Al8CoIrPt4 (C2/m, No. 12) by r2SCAN+rVV10 → density of states within about 0.4 eV of the Fermi level 0.173 states/eV per atom
CaCoNiSi2 (I-4m2, No. 119) by HSE → density of states within about 0.4 eV of the Fermi level 0.445 states/eV per atom
BaKMo6Se6 (P-6, No. 174), lattice parameters set to KBaMo6Te6 values by optPBE-vdW → density of states within about 0.4 eV of the Fermi level 0.408 states/eV per atom
FeBi3O7 (C2221) by LDA+U (remark: not the ground state) → density of states within about 0.4 eV of the Fermi level 0.315 states/eV per atom, spin polarisation near the Fermi level 28.82 %, largest spin moment on one atom 3.390 μB
Nb12InAl3 (Pmmm), +0.75% uniaxial strain along [010] by GGA-PBEsol (remark: doubtful: the average over energy may be far from the value at the Fermi level itself, and can even change the other way) → density of states within about 0.4 eV of the Fermi level 1.192 states/eV per atom
AuNb8Ni3 (C2/m, No. 12) by vdW-DF2 → density of states within about 0.4 eV of the Fermi level 0.800 states/eV per atom
SiGe10C3 (Imm2) by r²SCAN (remark: doubtful) → density of states within about 0.4 eV of the Fermi level 0.131 states/eV per atom
Ni4Pt3 (Immm, No. 71), in the ferromagnetic phase by MS-B86bl → density of states within about 0.4 eV of the Fermi level 1.073 states/eV per atom, spin polarisation near the Fermi level -52.66 %, largest spin moment on one atom 0.895 μB
Hf2Te (C2/m, No. 12), under biaxial strain of +3% in the (001) plane by r²SCAN → density of states within about 0.4 eV of the Fermi level 0.661 states/eV per atom, energy relative to the unstrained cell 20.71 meV/atom, mean in-plane stress, positive in tension 4.378 GPa
MnNi2PtW2 (P4mm, No. 99) by AM05 → density of states within about 0.4 eV of the Fermi level 0.915 states/eV per atom, largest spin moment on one atom 2.638 μB
AgAu2Pd3Sn8 (Pm, No. 6) by AM05 → density of states within about 0.4 eV of the Fermi level 0.365 states/eV per atom
FePtSe4 (P21/c) by r²SCAN (remark: doubtful) → density of states within about 0.4 eV of the Fermi level 0.686 states/eV per atom, shear modulus (Hill average) 57.52 GPa, Young's modulus (Hill average) 149.2 GPa, Poisson's ratio (Hill average) 0.297, longitudinal speed of sound in a polycrystal 4.745 km/s, transverse speed of sound in a polycrystal 2.551 km/s
BiNi3Sn2 (Cmcm, No. 63) by r²SCAN → density of states within about 0.4 eV of the Fermi level 0.487 states/eV per atom
YNi3 (R-3m) by GGA-PBEsol → density of states within about 0.4 eV of the Fermi level 1.010 states/eV per atom, spin polarisation near the Fermi level -2.98 %, largest spin moment on one atom 0.042 μB; vs experiment: ordered moment 0.057 μB (for Ni, neutron diffraction)
Ag2Si2U (I4/mmm, No. 139) by LDA → density of states within about 0.4 eV of the Fermi level 1.518 states/eV per atom, largest spin moment on one atom 2.091 μB
N3Sc2Ti (Cmmm, No. 65) by r2SCAN-L → density of states within about 0.4 eV of the Fermi level 0.230 states/eV per atom